Simulation summary

hcp zinc
functional: r²SCAN
average DOS within approximately ±0.2 eV of the Fermi level: 0.175 states/eV per atom
⟨vF⟩: 14.96 10⁵ m/s

monoclinic RuCoNi2Si8 (ruthenium cobalt nickel silicide) in No. 8, uniaxial [100] strain of +1%
functional: GGA-PBE
average DOS within approximately ±0.4 eV of the Fermi level: 0.276 states/eV per atom

Ta2SiC in P4/mmm
functional: r²SCAN
second-order elastic constant C13: 86.58 GPa
second-order elastic constant C33: 487.1 GPa
second-order elastic constant C44: 89.81 GPa
VRH Poisson's ratio: 0.259
vL (polycrystal): 5.742 km/s
polycrystalline transverse sound velocity: 3.276 km/s

ScF3 in Pm-3m
functional: GGA-PBE
calculated bandgap: 6.14 eV

orthorhombic TaMo3S8 (tantalum molybdenum sulfide) in No. 44, uniaxial [010] strain of +0.5%
functional: PBE+D3(BJ)
calculated bandgap: 0.00 eV

TaWMoS6 in P3m1, -0.75% biaxial strain in the (0001) plane
functional: rVV10
average DOS within approximately ±0.2 eV of the Fermi level: 0.276 states/eV per atom
strain energy: 1.670 meV atom⁻¹
mean in-plane stress (negative in compression): -1.955 GPa

monoclinic ZrPtS4 (zirconium platinum sulfide) in No. 10
functional: r²SCAN
electron band mass: 0.45 m₀

orthorhombic NbOSe in No. 65
functional: GGA-PBE
formation energy: -1.50 eV/atom

TiCrCo2Sb2 in R3m, +0.5% uniaxial strain along [11-20]
functional: GGA-PBEsol
mean atomic volume: 16.1 Å^3/atom

Sr2GaTaO6 in Fm-3m, +3% biaxial strain in the (110) plane
functional: PET-OMat-S (machine-learned potential)
min. optical phonon freq. at Γ (imag. as negative): -104.2 cm^-1

diamond cubic Si in Fd-3m
functional: LDA
mean atomic volume: 19.6 Å^3/atom
measured: volume 20.02 Å³/atom (diffraction)

tetragonal YOBiS2 in No. 129
functional: PBE+D3(BJ)
mean atomic volume: 21.0 Å^3/atom

cubic stannous oxide in No. 225
functional: LDA
remark: doubtful: it includes the strain energy of another functional's geometry
energy per atom referenced to the Pmn21 structure: 346.2 meV atom⁻¹

monoclinic Sc7InN8 (scandium indium nitride) in No. 10
functional: r²SCAN
calculated direct band gap: 0.785 eV

hexagonal MgSi3 (magnesium silicide) in No. 187
functional: GGA-PBEsol
remark: doubtful: it relaxed to a cell whose proportions differ from the given one's by over 8%
formation energy: 0.29 eV/atom

VN in Fm-3m, at 9 GPa
functional: GGA-PBEsol
mean atomic volume: 8.2 Å^3/atom
measured: VN (Fm-3m) at ambient pressure: volume 8.79 Å³/atom (diffraction)

SrBi2O4 (strontium bismuth oxide), sheet, strained -0.75% along both in-plane axes
functional: GGA-PBE
harmonic mean of the directional hole effective masses: 2.411 m₀
strain energy: 0.798 meV atom⁻¹
mean in-plane 2D stress (positive = tensile): -0.567 N/m

orthorhombic HfZrMo2N4 (hafnium zirconium molybdenum nitride) in No. 25, ordered Pmm2 structure with 46% unlike-atom pairs
functional: GGA-PBEsol
average DOS within approximately ±0.4 eV of the Fermi level: 0.534 states/eV per atom

Rh2O3(II)-type indium(III) oxide
functional: r²SCAN
calculated direct band gap: 1.551 eV
measured: In2O3 (cubic, Ia-3): band gap 2.8 eV (direct)

trigonal Zr-Ta compound ZrTa in No. 164
functional: PET-OMAD-S (machine-learned potential)
remark: without LO-TO splitting
top zone-centre optical mode: 174 cm^-1

10H-ZnS in P63mc, -3% uniaxial strain along [1-100], other dimensions held
functional: GGA-PBEsol
calculated direct band gap: 2.120 eV
measured: unstrained ZnS (zincblende, F-43m): band gap 3.8 eV (direct)

cubic Sr2MgReS6 (strontium magnesium rhenium sulfide) in No. 225, initial space group I4/mmm
functional: r²SCAN
formation energy: -1.19 eV/atom

tetragonal PbSnSeTe in No. 123, (001) in-plane biaxial strain of -3%, no out-of-plane cell relaxation
functional: GGA-PBE
strain energy: 23.99 meV atom⁻¹
mean in-plane stress (negative in compression): -4.344 GPa

RuAl in Pm-3m, on the lattice of NiAl
functional: PET-OMat-S (machine-learned potential)
G_VRH: 143.7 GPa
polycrystalline Young's modulus (Hill): 376.2 GPa
second-order elastic constant C11: 461.7 GPa
second-order elastic constant C12: 260.7 GPa
second-order elastic constant C44: 182.7 GPa
VRH Poisson's ratio: 0.309
measured: unstrained RuAl (Pm-3m): shear modulus 106 GPa (polycrystal, experimental column of Table 8), Young's modulus 271 GPa (polycrystal, experimental column of Table 8), Poisson's ratio 0.28 (polycrystal, experimental column of Table 8)

hcp ruthenium metal in No. 194, (10-10) biaxial strain, ε = +2.25%
functional: rSCAN
average DOS within approximately ±0.2 eV of the Fermi level: 0.843 states/eV per atom
⟨vF⟩: 6.363 10⁵ m/s
strain energy: 27.23 meV atom⁻¹
mean in-plane stress (negative in compression): 14.19 GPa

wurtzite SiGe
functional: r2SCAN+rVV10
vL (polycrystal): 6.580 km/s
polycrystalline transverse sound velocity: 4.009 km/s
ΘD (elastic): 476.7 K

rhombohedral Ru4GeSi3 in No. 146, (11-20) biaxial strain, ε = +1.2%
functional: r2SCAN0
remark: doubtful: the step to a band edge, which was taken from another method's bands, may not hold here
calculated direct band gap: 1.584 eV

rhombohedral Li-Fe-Ga compound LiFe6Ga4 in No. 166, (0001) biaxial strain, ε = -4.5%
functional: PW91
net magnetization: 0.99 μB/atom

tetragonal Pb5STe4 in No. 139, at 2 gigapascals
functional: GFN1-xTB (tight binding)
mean atomic volume: 28.1 Å^3/atom

tetragonal HfZrSi2O8 in No. 119, (110) in-plane biaxial strain of +2%, no out-of-plane cell relaxation
functional: GGA-PBEsol
mean in-plane stress (negative in compression): 9.894 GPa

zinc-blende boron phosphide in No. 216, (110) biaxial strain, ε = +2.4%
functional: GW (G0W0 from PBE)
calculated bandgap: 1.79 eV
measured: unstrained BP (F-43m): band gap 2.0 eV (298 K)

monoclinic titanium monoxide, (001) biaxial strain, ε = +2%
functional: r²SCAN
mean atomic volume: 11.0 Å^3/atom
measured: unstrained TiO (C2/m): volume 10.80 Å³/atom (diffraction)